LiCaPb (P-6m2)
functional: r²SCAN
computed band gap: 0.00 eV

Ga4SeTe5 (Cm), P = 4 GPa
functional: HSE
computed band gap: 0.00 eV

Y3AlO6 (R3), -2.4% strain applied along the [11-20] axis
functional: HSE06@PBE
computed band gap: 6.48 eV

chalcopyrite CuInS2 (I-42d)
functional: PW91
computed band gap: 0.00 eV
expt.: band gap = 1.5 eV (tetragonal, direct)

rock-salt NaF (Fm-3m), -2% strain applied along the [110] axis
functional: r²SCAN
computed band gap: 6.98 eV
expt.: unstrained NaF (Fm-3m): band gap = 11.5 eV

Zn2STe (P3m1)
functional: AM05
computed band gap: 0.22 eV
expt.: ZnS0.5Te0.5 (alloy): band gap = 2.36 eV

BiAlO3 (R-3c)
functional: GGA-PBEsol
computed band gap: 2.48 eV

HfSi2 (Immm)
functional: r²SCAN
computed band gap: 0.00 eV
expt.: HfSi2 (Cmcm): band gap = 0 eV (metallic, no gap)